Calculated properties

compound; symmetry; system; method; remark; result; expt.
Ti4SnBiN2(11-20) surface; P-6m2; t_film = 6.4 Å; hybrid DFT (HSE06); doubtful: it includes the strain energy of another functional's geometry; surface energy σ 1.35 J/m^2; -
Zr2TaFe(110) surface; P4mm; t_film = 10.9 Å; hybrid DFT (HSE06); -; workfunction 4.08 eV; -
YRu6As4; P-6m2; Pb substituting for As (9-fold site), 1 in 12; hybrid DFT (HSE06); -; ΔE_sub 3.74 eV; -
MoBiF6; R-3; -; HISS; doubtful; directionally averaged hole effective mass (harmonic mean) 2.715 m_e; -
titanium orthosilicate(001) surface; P-42_1m; t_film = 17.1 Å; DFT (r2SCAN); -; surface energy σ 2.35 J/m^2; -
anti-ThCr2Si2-type La2BiO2; -; -; HISS; -; density of electronic states g(E) within roughly 0.4 eV on either side of the Fermi level 0.141 states/eV per atom; -
GaB5P6; P1; germanium atom occupying a boron lattice site (Ge_{B}) (site 3 of 5), 1 in every 10 substituted; DFT (LDA); doubtful: it includes the strain energy of another functional's geometry; ΔE_sub 2.10 eV; -
YSc2Ga3N6; C2/m; neutral vacant nitrogen site (Va_{N}) (site 1 of 2), 36-atom supercell, elemental reference states; DFT (LDA); doubtful: it includes the strain energy of another functional's geometry; formation enthalpy 3.71 eV; -
Cu2HgGeSSe3(010) surface; Cm; t_film = 16.1 Å; hybrid DFT (HSE06); -; theoretical energy gap 1.15 eV; -
TiNi2Si6; P-3m1; (10-10) surface, 6.4 Å film; vdW-DF; doubtful: it includes the strain energy of another functional's geometry; surface energy σ 1.23 J/m^2; -
InAsF6(11-20) surface; R-3; t_film = 11.4 Å; DFT (r2SCAN); -; ionization potential 7.88 eV; -
HfZrZn4; F-43m; neutral Zr vacancy, 24-atom cell, from the pure elements; PET-OMAD-S (machine-learned potential); -; formation enthalpy 2.31 eV; -
Sr3PdAl3Ge2; P-62m; -; DFT (r2SCAN); -; "C33 124.3 GPa; C44 55.98 GPa; ν_H 0.243; longitudinal wave speed c_L in a polycrystal 4.704 km/s; transverse acoustic velocity v_T in polycrystalline form 2.741 km/s; elastic Debye temperature θ_D 318.0 K"; -
ZrPd4Al3(10-10) surface; R-3m; t_film = 3.8 Å; PET-OMat-S (machine-learned potential); -; surface energy σ 1.48 J/m^2; -
TiMo(001) surface; Pmmn; t_film = 8.9 Å; DFT (r2SCAN); -; surface energy σ 2.30 J/m^2; -
AgBC4N4; P-43m; Au substituting for B, 1 in 4; hybrid DFT (HSE06); -; "theoretical widest gap in the density of states around E_F 4.568 eV; theoretical occupied-unoccupied gap 4.568 eV"; -
CdHgOSe; Pca21; (100) surface, 13.4 Å film; DFT (LDA); -; ionization potential 5.61 eV; -
Cs2SnBrCl3I2; Fmm2; -; DFT (r2SCAN); -; formation energy per atom -1.55 eV per atom; -
Co3Pd2Ni3; R3m; -; PET-OMat-S (machine-learned potential); -; bulk modulus 185 GPa; -
CoGeTe; Pbca; -; hybrid DFT (HSE06); doubtful: the k-points may have missed a band edge, or a crossing of bands; theoretical energy gap 0.87 eV; band gap 0.6 eV (orthorhombic, approximate)
La4PdAg3; Pmm2; neutral Ag-on-La antisite (next to 3 Ag and 4 Pd), 32-atom cell, from the pure elements; hybrid DFT (HSE06); doubtful: it includes the strain energy of another functional's geometry; formation enthalpy 1.01 eV; -
Na10AsPO8Te2; P-4m2; -; mBJ; doubtful; directionally averaged hole effective mass (harmonic mean) 3.106 m_e; -
clinoenstatite-type magnesium metagermanate; -; lead atom occupying a magnesium lattice site (Pb_{Mg}) (site 1 of 2), 12.5% Pb substitution; hybrid DFT (HSE06); -; "theoretical widest gap in the density of states around E_F 3.191 eV; theoretical occupied-unoccupied gap 3.191 eV"; undoped MgGeO3 (Pbca): optical gap 5.68 eV (polycrystal, 295 K, diffuse reflectance)
ZrCuSn(11-20) surface; P-6m2; t_film = 8.8 Å; DFT (PBEsol); -; workfunction 4.25 eV; -